DFT (r2SCAN) predicts that V3Te2Se2 in C2/m (AFM stacking of FM (010) layers) has a cell volume per atom of 22.1 Å³ per atom. HSE12s predicts that Ti4AlN3 MAX phase has a cell volume per atom of 11.0 Å³ per atom. Measurements on it find a volume of 11.33 Å³/atom (diffraction). HSE06+D3 gives C10H12N2O8S2 in P-1 (-1% biaxial strain in the (001) plane) a cell volume per atom of 10.2 Å³ per atom. Experiment gives unstrained C10H12N2O8S2 (P-1) a volume of 10.53 Å³/atom (diffraction). DFT (LDA) gives Pb3HgTe4 in P4/mmm a cell volume per atom of 30.7 Å³ per atom. PET-OMAD-S (machine-learned potential) predicts that Cd4BeSTe4 in R3m has a cell volume per atom of 29.7 Å³ per atom. DFT (r2SCAN) predicts that Co3Ni4 in C2/m has a cell volume per atom of 10.6 Å³ per atom. r²SCAN+D3(BJ) gives TaNbS4 in P-3m1 a cell volume per atom of 19.2 Å³ per atom. DFT (r2SCAN) gives MoPd3Ni in C2/c a cell volume per atom of 14.1 Å³ per atom. DFT (PBEsol) predicts that Hg2CdTe3 in P-3m1 has a cell volume per atom of 27.0 Å³ per atom. DFT (PBEsol) predicts that Sc3GaAl3P7 in R3m has a cell volume per atom of 22.4 Å³ per atom. DFT (r2SCAN) predicts that Hf2Co7 in C2/m has a cell volume per atom of 12.8 Å³ per atom. optPBE-vdW predicts that FeMg6Ge2 in P-62m has a cell volume per atom of 19.0 Å³ per atom. GFN1-xTB (tight binding) gives Nb7Mo in P4/mmm (biaxial ε∥ = -0.75%, (110) plane) a cell volume per atom of 18.4 Å³ per atom. Stillinger-Weber (force field) predicts that Cd2Zn3Se5 in I-4m2 has a cell volume per atom of 24.6 Å³ per atom. PET-OMat-S (machine-learned potential) gives Mg3ZnSeS2Te in Fmm2 a cell volume per atom of 25.7 Å³ per atom. PET-OMAD-S (machine-learned potential) gives MgPt4Zn3 in I4/mmm (biaxial ε∥ = -2.4%, (100) plane) a cell volume per atom of 13.9 Å³ per atom. PET-MAD-S 1.6 (machine-learned potential) predicts that hafnium titanate in P-42_1m (biaxial ε∥ = +1.6%, (001) plane) has a cell volume per atom of 11.7 Å³ per atom. HISS predicts that EuMgBi2 in I4/mmm has a cell volume per atom of 31.2 Å³ per atom. MACE-MPA-0 (machine-learned potential) gives Ca3Mn2FeO9 in P3m1 a cell volume per atom of 11.2 Å³ per atom. CHGNet 0.3.0 (machine-learned potential) gives CaCoNi3O8 in R-3m a cell volume per atom of 11.7 Å³ per atom. PET-MAD-S 1.6+D3(BJ) (machine-learned potential) predicts that Rb2AuRhF6 in Fm-3m has a cell volume per atom of 16.7 Å³ per atom. hybrid DFT (HSE06) predicts that Ir2Pt2Cu3 in C2/m has a cell volume per atom of 13.6 Å³ per atom. MACE-MPA-0 (machine-learned potential) gives PtBi2SnO6 in R3 a cell volume per atom of 14.6 Å³ per atom. HISS predicts that Mg4Sn3 in Immm has a cell volume per atom of 23.3 Å³ per atom. DFT (PBEsol) predicts that Ba3Zn2Pb2Si2 in Cm has a cell volume per atom of 29.3 Å³ per atom. DFT (LDA) gives InAlSbAs in P3m1 a cell volume per atom of 27.9 Å³ per atom. DFT (PBEsol) gives SrCaMgAl7 in P-4m2 (at 2 GPa) a cell volume per atom of 21.1 Å³ per atom. MACE-MPA-0 (machine-learned potential) predicts that ZrWN2 in P-6 (biaxial ε∥ = -1%, (0001) plane) has a cell volume per atom of 11.5 Å³ per atom. DFT (LDA) predicts that AgH2OCl in Pmma has a cell volume per atom of 12.5 Å³ per atom. rVV10 gives carbon disulfide in Pbcn (at a pressure of 1.5 GPa) a cell volume per atom of 22.4 Å³ per atom. rVV10 predicts that C5H4N2O3Te2 in P-1 (at 2 GPa) has a cell volume per atom of 12.0 Å³ per atom. PET-OMat-S (machine-learned potential) predicts that Mg2ScAu2Ga2 in R-3m has a cell volume per atom of 19.0 Å³ per atom.